Simulation summary

Formula; Space group; System; measured; Theory; Remark; Result
InAl7P5As3; Cm; -; -; hybrid DFT (HSE06); -; "calculated maximum gap around the Fermi energy 2.052 eV; calculated HOMO-LUMO gap 2.052 eV"
hexagonal Gd2O3; P-3m1; Bi substituting for Gd, 1 in 12; undoped Gd2O3 (Ia-3): band gap 5.4 eV (at an unstated temperature); hybrid DFT (HSE06); -; "calculated maximum gap around the Fermi energy 4.633 eV; calculated HOMO-LUMO gap 4.633 eV; net spin magnetic moment per cell 77 μB; highest spin moment of any atom 6.923 μB"
MgIn2Se4; P-42m; Sb substituting for Se, 1 in 16; -; hybrid DFT (HSE06); -; "calculated maximum gap around the Fermi energy 1.234 eV; calculated HOMO-LUMO gap 1.234 eV; net spin magnetic moment per cell 1 μB; highest spin moment of any atom 0.412 μB"
BaPb2Ti3O9; Pm; neutral Ba-on-Pb antisite (site 1 of 2), 30-atom cell; -; LC-ωPBE; -; "calculated maximum gap around the Fermi energy 8.428 eV; calculated HOMO-LUMO gap 8.428 eV"
KO2Cl; Cmcm; point defect Br(Cl), sublattice concentration 1/8; -; DFT (PBEsol); -; "calculated maximum gap around the Fermi energy 1.761 eV; calculated HOMO-LUMO gap 1.761 eV"
SrY2O4; I41/amd; -; SrY2O4 (Pnma): band gap 6.1 eV (vacuum-ultraviolet reflectance); DD-r2SCANH; -; "calculated maximum gap around the Fermi energy 6.612 eV; calculated HOMO-LUMO gap 6.612 eV"
MgPb2S2Se; I4/mmm; point defect Sb(Se), sublattice concentration 1/5; -; DFT (PBEsol); -; "calculated maximum gap around the Fermi energy 0.551 eV; calculated HOMO-LUMO gap 0.000 eV"
Na3InP2O8; C2/m; neutral He interstitial, 42-atom cell; -; hybrid DFT (HSE06); -; "calculated maximum gap around the Fermi energy 5.531 eV; calculated HOMO-LUMO gap 5.531 eV"
Ga3AlP4; P-1; neutral P interstitial, 32-atom cell; -; B3PW91; doubtful; "calculated maximum gap around the Fermi energy 0.510 eV; calculated HOMO-LUMO gap 0.510 eV"
Na6OTe2; P-3m1; neutral Te vacancy, 27-atom cell; -; hybrid DFT (HSE06); -; "calculated maximum gap around the Fermi energy 1.348 eV; calculated HOMO-LUMO gap 0.481 eV"
alamosite (PbSiO3); -; neutral point defect V(Pb) (site 3 of 3), periodic cell with 60 atoms; -; rSCAN; -; "calculated maximum gap around the Fermi energy 3.322 eV; calculated HOMO-LUMO gap 0.000 eV"
scheelite-type ZrSiO4; -; -; ZrSiO4 (I41/amd): band gap 7.1 eV (estimate from synchrotron-excited luminescence spectra); WC; -; "calculated maximum gap around the Fermi energy 4.172 eV; calculated HOMO-LUMO gap 4.172 eV"
LuGaB2O5N; P1; close dopant pair; -; vdW-DF-C09; doubtful; calculated maximum gap around the Fermi energy 3.544 eV
h-GaTe; -; point defect P(Ga), 6.25% P-doped; GaTe (P63/mmc): smallest direct gap 1.45 eV (film, optical transmission); HSE06+D3(BJ); -; "calculated maximum gap around the Fermi energy 0.805 eV; calculated HOMO-LUMO gap 0.805 eV"
Sn2PtSe6; P-31m; neutral point defect Se(Sn), periodic cell with 27 atoms; -; hybrid DFT (HSE06); -; "calculated maximum gap around the Fermi energy 1.367 eV; calculated HOMO-LUMO gap 1.367 eV"
CdZnSi2P4; I-4; point defect Hg(Cd), sublattice concentration 1/5; -; DD-PBE0; -; "calculated maximum gap around the Fermi energy 2.034 eV; calculated HOMO-LUMO gap 2.034 eV"